{"formula": "tetradymite (Bi2Te2S)", "sg": "R-3m", "xc": "LDA", "atomic volume [Å3/atom]": 30, "measured": "volume = 32.29 Å³/atom (diffraction)"}
{"formula": "ordered AgCl0.75Br0.25", "sg": "I-42m", "case": "-0.75% uniaxial strain along [001]", "xc": "r2SCAN", "unit-cell parameter a [Å]": 6.072, "unit-cell edge length c [Å]": 12.01, "crystallographic density D_x [g/cc]": 4.632, "mean nearest-neighbor separation [Å]": 2.607, "shortest Ag–X distance (X in the first shell) [Å]": 2.592, "longest Ag–neighbour distance in the first coordination sphere [Å]": 2.701}
{"formula": "LuPtP", "sg": "P-6m2", "xc": "PBEsol", "in-plane ρ_0 × λ (⊥ c) [10⁻¹⁶ Ω m²]": 18.04, "bulk resistivity × MFP, c direction [10⁻¹⁶ Ω m²]": 12.41}
{"formula": "ordered MnS0.25Te0.75", "sg": "R3m", "case": "on the lattice of Zn4STe3", "xc": "HSE06", "largest local magnetic moment (spin contribution) [μB]": 4.595}
{"formula": "Ir4Sn3Pb5", "sg": "P-43m", "xc": "r2SCAN", "formation energy from the elements [eV/atom]": 0.0}
{"formula": "Zr4CN", "sg": "Cmmm", "case": "-1% biaxial strain in the (010) plane", "xc": "PET-OMAD-S (machine-learned potential)", "remark": "without LO-TO splitting", "ω_max(Γ) [cm^-1]": 617}
{"formula": "Ta2W2Ir", "sg": "I4/mmm", "xc": "MS-B86bl", "atomic volume [Å3/atom]": 16}
{"formula": "TiRu2MoN4", "sg": "P3m1", "xc": "r2SCAN", "remark": "without LO-TO splitting", "ω_max(Γ) [cm^-1]": 628}
{"formula": "Co4Ti3Fe", "sg": "Im-3m", "case": "on the lattice of Co4Mn3Fe", "xc": "r2SCAN", "DOS within ~0.2 eV of E_F [states/eV per atom]": 0.632, "spin polarisation in the vicinity of the Fermi level [%]": 56.13, "largest local magnetic moment (spin contribution) [μB]": 3.060}
{"formula": "SrNbNO2", "sg": "P4mm", "xc": "r2SCAN", "atomic volume [Å3/atom]": 14}
{"formula": "KTl2InBr4", "sg": "P2/m", "case": "-0.8% biaxial strain in the (100) plane", "xc": "HSE06", "computed E_g^dir [eV]": 2.448}
{"formula": "Sb2GeO5", "sg": "Cmc21", "xc": "MACE-MPA-0 (machine-learned potential)", "remark": "without LO-TO splitting", "ω_max(Γ) [cm^-1]": 796}
{"formula": "PbRuTeO6", "sg": "P312", "xc": "SevenNet-0 (machine-learned potential)", "atomic volume [Å3/atom]": 15}
{"formula": "MnPt4", "sg": "I4/m", "xc": "PBEsol+SOC", "DOS within ~0.4 eV of E_F [states/eV per atom]": 1.122, "largest local magnetic moment (spin contribution) [μB]": 3.690, "maximum on-site orbital magnetic moment (absolute value) [μB]": 0.041}
{"formula": "ZrPtSi2", "sg": "R-3m", "xc": "HSEsol", "atomic volume [Å3/atom]": 16}
{"formula": "Ba2RuAlO6", "sg": "Fm-3m", "case": "+3% shear strain between [110] and [001]", "xc": "PBEsol+DMFT", "remark": "not the ground state", "largest local d moment surviving at long times in the paramagnet [μB]": 2.297, "max. instantaneous d moment [μB]": 2.624}